Computed values

MACE-MPA-0 (machine-learned potential) run on IrPdCuAl (space group F-43m), +0.5% uniaxial strain along [110] (remark: without LO-TO splitting) finished: maximum zone-center phonon frequency (no LO-TO splitting) = 259 cm^-1
DFT (LDA) run on CuAsS (space group P3̄m1), ε_biax = -2.4% in the (101̄0) plane (remark: without LO-TO splitting) finished: maximum zone-center phonon frequency (no LO-TO splitting) = 380 cm^-1
DFT (PBEsol) run on Ba₂PbF₆ (space group Immm), ε_biax = +0.8% in the (010) plane (remark: without LO-TO splitting) finished: maximum zone-center phonon frequency (no LO-TO splitting) = 306 cm^-1
DFT (PBEsol) run on Ti₃Nb₂Au (space group P4/mmm) (remark: without LO-TO splitting) finished: maximum zone-center phonon frequency (no LO-TO splitting) = 248 cm^-1
DFT (PBEsol) run on beta-Ga₂Se₃, ε_biax = +1.5% in the (010) plane (remark: without LO-TO splitting) finished: maximum zone-center phonon frequency (no LO-TO splitting) = 275 cm^-1
GFN1-xTB (tight binding) run on Si2CN4 (space group Aea2), +1.2% uniaxial strain along [100] (remark: without LO-TO splitting) finished: maximum zone-center phonon frequency (no LO-TO splitting) = 2264 cm^-1
DFT (r2SCAN) run on ordered Mg₀.₄Hg₀.₄Zn₀.₂S (space group R3m), ε_biax = -2.25% in the (112̄0) plane (remark: without LO-TO splitting) finished: maximum zone-center phonon frequency (no LO-TO splitting) = 404 cm^-1
DFT (PBEsol) run on Ga₃AlPN₃ (space group Pm), uniaxial strain ∥ [100]: -0.8% (remark: without LO-TO splitting) finished: maximum zone-center phonon frequency (no LO-TO splitting) = 634 cm^-1
GFN1-xTB (tight binding) run on InAl₂As₃ (space group Imm2), -3.6% (001) biaxial strain, out-of-plane dimension fixed (remark: without LO-TO splitting) finished: maximum zone-center phonon frequency (no LO-TO splitting) = 446 cm^-1
hybrid DFT (HSE06) run on NbZrCN (space group R3m) (remark: without LO-TO splitting) finished: maximum zone-center phonon frequency (no LO-TO splitting) = 637 cm^-1
DFT (r2SCAN) run on TiNbRu (space group I4mm) (remark: without LO-TO splitting) finished: maximum zone-center phonon frequency (no LO-TO splitting) = 314 cm^-1
DFT (PBEsol) run on ordered Sr₀.₅Ca₀.₅Sb₂ (space group P1̄), ε_biax = +1% in the (001) plane (remark: without LO-TO splitting) finished: maximum zone-center phonon frequency (no LO-TO splitting) = 170 cm^-1
HSE06+D3 run on beta-GaSe, ε_biax = +2% in the (101̄0) plane (remark: without LO-TO splitting) finished: maximum zone-center phonon frequency (no LO-TO splitting) = 309 cm^-1; vs observed: unstrained GaSe (hexagonal layered (beta), P63/mmc): highest zone-centre phonon 306.4 cm⁻¹ (single crystal, Raman scattering)
DFT (PBEsol) run on ScAlSn (space group I4/mmm) (remark: without LO-TO splitting) finished: maximum zone-center phonon frequency (no LO-TO splitting) = 300 cm^-1
MACE-MPA-0+D3(BJ) (machine-learned potential) run on Al2ZnSnN4 (space group Pm) (remark: without LO-TO splitting) finished: maximum zone-center phonon frequency (no LO-TO splitting) = 693 cm^-1
DFT (r2SCAN) run on MnRh₂Ga (space group Fm3̄m), uniaxial strain ∥ [001]: +0.75% (remark: without LO-TO splitting) finished: maximum zone-center phonon frequency (no LO-TO splitting) = 244 cm^-1
DFT (r2SCAN) run on Heusler MnPd₂In (remark: without LO-TO splitting) finished: maximum zone-center phonon frequency (no LO-TO splitting) = 183 cm^-1
DFT (PBEsol) run on HgSe (space group R3m) (remark: without LO-TO splitting) finished: maximum zone-center phonon frequency (no LO-TO splitting) = 176 cm^-1; vs observed: HgSe (F-43m): highest zone-centre phonon 132 cm⁻¹ (far-infrared reflectivity)
DFT (PBEsol) run on Mg₂ZrLi (space group P4/mmm) (remark: without LO-TO splitting) finished: maximum zone-center phonon frequency (no LO-TO splitting) = 317 cm^-1
GFN1-xTB (tight binding) run on InAl₅As₃P₃ (space group P3m1), ε_biax = -2% in the (0001) plane (remark: without LO-TO splitting) finished: maximum zone-center phonon frequency (no LO-TO splitting) = 436 cm^-1
DFT (PBEsol) run on Zn₄SeS₃Br₄ (space group P1) (remark: without LO-TO splitting) finished: maximum zone-center phonon frequency (no LO-TO splitting) = 453 cm^-1
DFT (PBEsol) run on ordered Sc₂Zr₀.₅Ti₀.₅In₃ (space group I4/mmm) (remark: without LO-TO splitting) finished: maximum zone-center phonon frequency (no LO-TO splitting) = 249 cm^-1
PET-OMat-S (machine-learned potential) run on TiZnSb (space group P4/nmm) (remark: without LO-TO splitting) finished: maximum zone-center phonon frequency (no LO-TO splitting) = 245 cm^-1
DFT (LDA) run on GeClBr (space group C2/m), at 4 GPa (remark: without LO-TO splitting) finished: maximum zone-center phonon frequency (no LO-TO splitting) = 243 cm^-1